Calculated properties

zinc-blende CdTe (F-43m), +1.5% biaxial strain in the (001) plane by GW (G0W0@PBE) -> computed lowest direct band-gap energy E_dir 1.200 eV; vs lab value: unstrained CdTe (cubic, F-43m): band gap = 1.45 eV
ScAlO₃ (R-3), R3 order with 36% unlike pairs by SevenNet-0 (machine-learned potential) -> E_f -3.22 eV/atom
ordered MgSe₀.₂Te₀.₈ (I-4) by LDA (remark: doubtful: it includes the strain energy of another functional's geometry) -> E_f -0.91 eV/atom
Hf2VPtSi4 (Pm), +1% uniaxial strain along [100] by PET-MAD-S 1.6 (machine-learned potential) -> mean atomic volume 15.8 Å^3/atom
Mg₂Cu (Fddd), +2% uniaxial strain along [010] by EAM (force field) (remark: doubtful: it relaxed to a cell whose proportions differ from the given one's by over 8%) -> total energy per atom referenced to zero strain 1.138 meV atom⁻¹, uniaxial stress (tension positive) 0.918 GPa
ordered RuGe₀.₅Si₀.₅ (P2₁), +3% uniaxial strain along [100] by HSEsol (remark: doubtful: the step to a band edge, which was taken from another method's bands, may not hold here) -> computed lowest direct band-gap energy E_dir 0.543 eV; vs lab value: unstrained RuGe0.5Si0.5 (alloy, P213): band gap = 0.2 eV (electrical transport)
Cu₂TiPd (P4/mmm) by PBEsol -> density 8.678 g/cm^3, length of lattice vector a 3.737 Å, c-axis lattice parameter 3.854 Å, ⟨dNN⟩ (Ti site, 14-fold coordination) 2.823 Å
Hg₂PBr (P3m1) by TPSS -> mean density of states in a window of roughly ±0.2 eV centred on EF 0.275 states/eV per atom, average Fermi velocity 6.165 10⁵ m/s
Pb₃ZrTi₂O₉ (Pmm2), -1% biaxial strain in the (100) plane by PBEsol -> direction-averaged hole mass mh (harmonic mean) 0.483 mₑ, total energy per atom referenced to zero strain 1.831 meV atom⁻¹, average in-plane stress (σxx + σyy)/2 (tensile > 0) -1.958 GPa
Y₅Pb₃ (P6₃/mcm), +3% biaxial strain in the (10-10) plane by PBEsol -> mean density of states in a window of roughly ±0.4 eV centred on EF 0.690 states/eV per atom, total energy per atom referenced to zero strain 18.73 meV atom⁻¹, average in-plane stress (σxx + σyy)/2 (tensile > 0) 3.481 GPa
tetragonal CaWO₄, -1% biaxial strain in the (001) plane by PBE -> length of lattice vector a 5.261 Å, c-axis lattice parameter 11.62 Å, density 5.948 g/cm^3, avg. NN distance rNN 1.919 Å, distance from calcium to the closest atom in its first coordination shell 2.475 Å, maximum first-shell Ca–neighbour separation r_max 2.477 Å; vs lab value: unstrained CaWO4 (scheelite, I41/a): a = 5.242, c = 11.372 Å (298 K, X-ray diffraction), density = 6.1 g/cm³ (single crystal)
LaGeSn (I-4m2) by MACE-MPA-0 (machine-learned potential) -> mean atomic volume 27.6 Å^3/atom
ordered Sn₀.₂₅Ge₀.₇₅ (P6₃mc), -3% uniaxial strain along [0001] by LDA -> mean density of states in a window of roughly ±0.2 eV centred on EF 0.067 states/eV per atom, total energy per atom referenced to zero strain 9.047 meV atom⁻¹, uniaxial stress (tension positive) -3.813 GPa
α-Co, -1.5% biaxial strain in the (0001) plane by SevenNet-l3i5 (machine-learned potential) (remark: without LO-TO splitting) -> highest optical phonon frequency at Γ 237 cm⁻¹
InGa2P3 (I-4m2) by r2SCAN -> lowest ω_opt(Γ) (< 0 if imaginary) 77.34 cm⁻¹, average high-frequency dielectric constant 9.560, polarization-averaged long-wavelength refractive index 3.092
Ba₂RuTaO₆ (Fm-3m) by SevenNet-0 (machine-learned potential) -> mean atomic volume 13.8 Å^3/atom
GaB5N5P (P3m1), +2.4% biaxial strain in the (0001) plane, other dimensions held by PET-OMat-S (machine-learned potential) -> total energy per atom referenced to zero strain 15.27 meV atom⁻¹, average in-plane stress (σxx + σyy)/2 (tensile > 0) 12.46 GPa
BaPb3Al2Nb2O12 (I4mm) by SevenNet-0 (machine-learned potential) -> mean atomic volume 12.8 Å^3/atom
ordered Mg₀.₂₅Zn₀.₇₅O (Pm-3m) by HSE03 -> computed lowest direct band-gap energy E_dir 3.602 eV; vs lab value: Mg0.25Zn0.75O (alloy, P63mc): band gap = 3.83 eV (film, optical absorption)
HgZnSeTe (R3m), -1% biaxial strain in the (10-10) plane by PET-MAD-S 1.6 (machine-learned potential) -> total energy per atom referenced to zero strain 1.354 meV atom⁻¹, average in-plane stress (σxx + σyy)/2 (tensile > 0) -0.766 GPa
Ca₂YMn₃O₈ (P4/mmm) by r2SCAN -> magnetization M 0.86 Bohr magnetons per atom
TiO₂(B), +1.6% biaxial strain in the (001) plane by GFN1-xTB (tight binding) -> mean atomic volume 10.8 Å^3/atom; vs lab value: unstrained TiO2 (P42/mnm): volume = 10.38 Å³/atom (diffraction)
AlBN₂ (Cm), +3% uniaxial strain along [010] by PBEsol (remark: doubtful) -> direction-averaged hole mass mh (harmonic mean) 1.256 mₑ
In₂AlP₂As (P3m1) by PET-OMat-S (machine-learned potential) -> modulus of rigidity (Hill average) 31.59 GPa, Young's modulus E in the Hill approximation 80.69 GPa, C11 106.4 GPa, C12 39.44 GPa, C13 32.73 GPa, C33 121.1 GPa
TaMo (Cmmm) by SevenNet-l3i5 (machine-learned potential) -> bulk modulus B 228 GPa
half-Heusler TiCoSb (F-43m), -2.4% uniaxial strain along [110] by r2SCAN -> density 7.650 g/cm^3, avg. NN distance rNN 2.499 Å, distance from titanium to the closest atom in its first coordination shell 2.490 Å, maximum first-shell Ti–neighbour separation r_max 2.562 Å, strain averaged over the two transverse directions 0.706 %
RhCd₂ (P4/mmm), -0.8% biaxial strain in the (001) plane by PBEsol -> out-of-plane strain ε⊥ for the (001) orientation 0.732 %
ordered Sn₀.₆₂₅Ge₀.₃₇₅O (Cm) by rVV10 -> electron effective mass 0.43 mₑ
MgCd₂SeTe₂ (P3m1), -0.8% uniaxial strain along [1-100] by PBEsol (remark: doubtful) -> static εr 10.3
α-quartz SiO₂ (P3₂21), +0.75% biaxial strain in the (11-20) plane by PET-MAD-S 1.6 (machine-learned potential) -> total energy per atom referenced to zero strain 0.466 meV atom⁻¹, average in-plane stress (σxx + σyy)/2 (tensile > 0) 0.798 GPa
ordered In₀.₇₅Ga₀.₂₅N (R3m) by PET-OMat-S (machine-learned potential) -> E_f -0.05 eV/atom
Pt₃Zn₃Sn₂ (R3m) by PBEsol -> mean atomic volume 18.7 Å^3/atom